DFT results

According to DFT (PBEsol), HgZnSnSeS3 in P1 has a mean bond length at the Se site for 3-fold coordination of 2.544 Å. At the DFT (r2SCAN) level, VTiCN in R3m shows a unit cell dimension a of 2.967 Å and a lattice parameter c of 14.62 Å. At the PW91 level, the point defect V(Si)⁰ (site 3 of 8) in SnGe3Si8 in P3m1, #156 (36-atom cell, from the pure elements) (remark: doubtful: it includes the strain energy of another functional's geometry) shows an E_form of 0.87 eV. According to DFT (PBE), the point defect Ge(P) in GaP in P3m1, #156 (1 in 18) (remark: doubtful) has a total magnetization of the cell of 0.211 μ_B and a max. atomic spin moment ms of 0.030 μ_B. At the DFT (r2SCAN) level, Na2TeO3 in P-3, #147 shows a me* of 1.09 m_e. At the DFT (PBEsol) level, the (010) facet of ordered Sb2Se0.5Te2.5 in C2/m, #12 (6.3 Å film) shows an average nearest-neighbour interatomic distance of 2.877 Å, a slab thickness between the outermost nuclei of 4.314 Å and a minimum distance between any two atoms of 2.735 Å. According to PET-OMat-S (machine-learned potential), the point defect Zn(Li) in LiAg in R-3m, #166 (1 in 16) has a substitution energy E_sub of -0.03 eV. According to DFT (PBEsol), the (010) facet of ordered Hf0.5Ti0.5Si2 in Amm2, #38 (3.6 Å film) has a γ_surf of 2.25 J m-2. According to DFT (PBE), In4GaSb3As2 in Cm (remark: doubtful: it includes the strain energy of another functional's geometry) has a formation energy per atom of -0.15 eV atom⁻¹. At the DFT (PBE) level, the (11-20) facet of Cs2O in R-3m, #166 (6.4 Å film) shows a calculated electronic band gap of 0.63 eV. In the lab, bulk Cs2O (R-3m) shows a band gap of 2.0 eV (approximate). At the DFT (r2SCAN) level, the (001) facet of SrMgO2 in Pnma, #62 (11.4 Å film) shows a calculated electronic band gap of 3.26 eV. According to EAM (force field), the (11-20) surface of CoAg in R-3m (9.3 Å film) has a γ_surf of 1.30 J m-2. According to LDA+U, the (001) facet of ordered Hf0.5Ti0.5O2 in P21, #4 (15.2 Å film) (remark: doubtful: it includes the strain energy of another functional's geometry) has a γ_surf of 3.25 J m-2. According to PBE+D3(BJ), InSb in I-4m2, #119 has a volume per atom of 35.1 A^3/atom. As measured, InSb (F-43m) has a volume of 33.98 Å³/atom (diffraction). According to DFT (PBEsol), the point defect Hg(Au) in AuBeSb in Cmc21, #36 (1 in 8) has a density of states within about 0.4 eV of the Fermi energy of 0.220 states/eV per atom. At the DFT (LDA) level, HfVS4 in P2/m, #10 (remark: doubtful: it includes the strain energy of another functional's geometry) shows a formation energy per atom of -1.28 eV atom⁻¹. According to DFT (LDA), N substituting for O (site 2 of 3) in In2Si2O7 in C2/m (14.3% N) has a total magnetization of the cell of 1 μ_B and a max. atomic spin moment ms of 0.445 μ_B. At the DFT (r2SCAN) level, K4Ag2NbVS8 in F222, #22 shows a reciprocal of the direction-averaged inverse hole effective mass of 1.495 m_e and an enthalpy of mixing ΔH_mix from the Fddd end members K2AgVS4 and K2AgNbS4 of 0.774 meV atom⁻¹. At the WC level, t-ZrO2 shows a calculated electronic band gap of 3.98 eV. Experiment gives it a band gap of 5.8 eV (tetragonal). At the DFT (LDA) level, ordered Ti4CSe0.5S0.5 in C222, #21 shows a density of states within about 0.4 eV of the Fermi energy of 0.743 states/eV per atom and an enthalpy of mixing ΔH_mix from the I-4m2 end members Ti4CS and Ti4CSe of -2.031 meV atom⁻¹. According to DFT (PBE), an atomically thin sheet of ordered SnSe0.25S0.75 in Pm, #6 (2 layers) (remark: doubtful) has an ionisation energy of 4.08 eV. According to PBE+D3(BJ), a sheet of Sb2S3 in R-3m (2 layers) has an average nearest-neighbour interatomic distance of 2.702 Å, a thickness between the outermost atoms of 15.59 Å and an average spacing between adjacent layers of 9.098 Å. At the MACE-MPA-0 (machine-learned potential) level, the (11-20) facet of CoFe in P-6m2, #187 (6.2 Å film) shows a γ_surf of 2.33 J m-2. According to DFT (r2SCAN), the point defect V(In)⁰ (6-fold site) in BaSrIn2O5 in Cc, #9 (36-atom cell) (remark: doubtful) has a total magnetization of the cell of 3 μ_B.